DFT results

Within PET-OMat-S (machine-learned potential), ordered SrS₀.₂₅Se₀.₇₅(10-10) surface [R-3m] (3.8 Å film) is found to have a specific surface energy of 0.71 J m-2.
The (010) surface of Pt5NiGe3Si [Amm2] (6.9 Å film) was studied in PBEsol, where its mean density of states in a window of roughly ±0.2 eV centred on EF equals 0.462 states/eV per atom.
Within r2SCAN, the point defect Se_Sb in As1 Mg2 Na2 Sb1 [Pmma] (1 in 4) (remark: doubtful: it includes the strain energy of another functional's geometry) is found to have a substitutional energy of -0.22 eV.
Within RPBE, the point defect Cl_Se (next to 1 Hf and 2 Ta) in a sheet of Hf1 Se4 Ta1 (under -3% of biaxial strain in its plane, 12.5% Cl) is found to have a mean density of states in a window of roughly ±0.4 eV centred on EF of 0.382 states/eV per atom.
Within PBEsol, the point defect W_Ta (site 1 of 2) in ordered Ta₀.₆Nb₀.₄C [C2/m] (11.1% W) is found to have a mean density of states in a window of roughly ±0.4 eV centred on EF of 0.341 states/eV per atom.
A freestanding sheet of Bi1 Sb1 Se2 Te1 was studied in PBE, where its E_vac − E_CBM equals 4.67 eV.
Al2 As3 Ga2 P1 [P3m1] was studied in HSE06@PBE, where its calculated maximum bandgap in the neighbourhood of the Fermi energy equals 1.698 eV and its calculated electronic gap between occupied and empty levels equals 1.698 eV.
In the lab, bulk InSe (rhombohedral, R3m) shows a smallest direct gap of 1.35 eV. A freestanding sheet of 3R-indium(II) selenide (2 layers) was studied in LDA (VWN), where its calculated lowest direct band-gap energy E_dir equals 0.942 eV.
N substituting for O in Y2BiO2 [I4/mmm] (under -0.75% of biaxial strain in the (001) plane (on the ordered crystal's own axes), 1 in 10) was studied in PBE (remark: doubtful: it includes the strain energy of another functional's geometry), where its substitutional energy equals 3.72 eV.
Within PBE, the (11-20) surface of ScAlN2 [P3m1] (10.0 Å film) is found to have an E_vac − E_CBM of 2.06 eV.
ordered TiSi₀.₅Ge₀.₅ [P2/m] was studied in PBEsol, where its mean density of states in a window of roughly ±0.4 eV centred on EF equals 0.649 states/eV per atom.
A neutral As-on-Al antisite (site 3 of 3) in GaAl3N2As2 [R3m] (32-atom cell) was studied in PBEsol, where its mean radial shift ⟨Δr⟩ of the defect's first neighbours (negative if inward) equals 0.252 Å and its maximum change in position of a host atom equals 0.253 Å.
Al1 In1 O3(11-20) surface [R3c] (7.7 Å film) was studied in optB88-vdW, where its valence band maximum below the vacuum level equals 6.82 eV.
O5 Ta1 V1(010) surface [P2₁/m] (7.4 Å film) was studied in HSE06, where its E_vac − E_CBM equals 4.59 eV.
Within PBE, NbPO5 [P4/nmm] is found to have a length of lattice vector a of 6.481 Å, a lattice parameter c of 4.193 Å, a density of 3.845 g cm⁻³, an average distance from each atom to its closest neighbor of 1.603 Å and a mean nearest-neighbour (NN) separation for niobium of 1.760 Å.
Ge1 S1 Se1 Sn1(11-20) surface [R3m] (4.0 Å film) was studied in PBEsol, where its E_vac − E_CBM equals 3.78 eV.
In experiments on InN (P63mc), the volume is 15.39 Å³/atom (diffraction). Within optB88-vdW, B1 indium mononitride is found to have an average volume per atom of 13.3 A^3/atom.
Within PBEsol, ordered In₀.₂₅Ga₀.₇₅P(010) surface [Cm] (7.8 Å film) is found to have an average distance from each atom to its closest neighbor of 2.355 Å, a slab thickness between the outermost nuclei of 6.607 Å and a minimum atomic pair distance r_min of 2.316 Å.
Within rev-vdW-DF2, ordered In₀.₅Sc₀.₅N(010) surface [Cm] (8.9 Å film) (remark: doubtful: it includes the strain energy of another functional's geometry) is found to have a specific surface energy of 1.64 J m-2.
Within PBEsol, Ba1 S3 Ta1(10-10) surface [P6₃/mmc] (18.0 Å film) is found to have a work function Φ of 2.97 eV.
Within PBE, In2 Zn1(101) surface [I4/mcm] (10.9 Å film) is found to have a specific surface energy of 0.46 J m-2.
Pb1 Se1 Sn1 Te1(11-20) surface [R3m] (4.5 Å film) was studied in LDA, where its calculated lowest direct band-gap energy E_dir equals 1.278 eV.
Within LDA, ditantalum silicide [Ibam] (under -1% of biaxial strain in the (100) plane) is found to have a length of lattice vector a of 6.032 Å, a b of 6.152 Å and a lattice parameter c of 4.959 Å.
When LiTaO3 (R3c) is measured, the static permittivity is 41. Within PBEsol, ilmenite-type lithium metatantalate [R-3] is found to have a static relative permittivity of 19.6.